formula & symmetry & theory & G [GPa] & Young's modulus (Y) [GPa] & measured \\
\hline
Fe$_{11}$O$_{16}$ & Cc, #9 & r2SCAN+U & 64 & 170 & - \\
Hf2Mn3Si & P63/mmc & r²SCAN & 104 & 238 & - \\
Cd$_{3}$CoCr$_{8}$S$_{16}$ & P6$_{3}$mc, #186 & r²SCAN & 37 & 98 & - \\
Ni$_{3}$MnFe$_{2}$O$_{8}$ & Imma, #74 & r2SCAN+U & 74 & 196 & - \\
iron monoboride (FeB) & Cmcm, #63 & r²SCAN & 179 & 436 & FeB (Pnma): Young's modulus 350 GPa \\
La5Ti3O12 & P21/c & r2SCAN+U & 56 & 149 & - \\
rhenium diboride (ReB$_{2}$) & P6$_{3}$/mmc, #194 & r²SCAN & 289.2 & 680 & ReB2 (hexagonal ReB2 type, P63/mmc): shear modulus 273 GPa (295 K, resonant ultrasound spectroscopy), Young's modulus 661 GPa (295 K, resonant ultrasound spectroscopy) \\
GeSiON$_{2}$ & Cm, #8 & r²SCAN & 83 & 202 & - \\
MnCo$_{3}$ & Fm$\bar{3}$m, #225 & r²SCAN & 101 & 256 & - \\
CuFe$_{2}$GeC$_{2}$O$_{4}$F$_{12}$ & C2/c, #15 & r2SCAN+rVV10 & 26 & 68 & - \\
Bi4Fe2O9 & P-421c & r2SCAN+U & 36 & 92 & - \\
C$_{2}$N$_{2}$Se$_{2}$ & P2$_{1}$2$_{1}$2$_{1}$, #19 & r2SCAN+rVV10 & 5 & 14 & - \\
Mg$_{11}$Mn$_{7}$Fe$_{2}$GaRhTiGe$_{7}$O$_{40}$ & R3m, #160 & r2SCAN+U & 87 & 223 & - \\
TlPb2BiO4 & Pmn21 & r2SCAN+rVV10 & 11 & 29 & - \\
Ca$_{5}$MgFe$_{4}$(CO$_{2}$)$_{2}$(CO$_{3}$)$_{12}$ & P$\bar{1}$, #2 & r²SCAN & 14 & 36 & - \\
aluminium nitride (AlN) & R$\bar{3}$m, #166 & r²SCAN & 81 & 208 & AlN (P63mc): shear modulus 131 GPa, Young's modulus 308 GPa (298 K) \\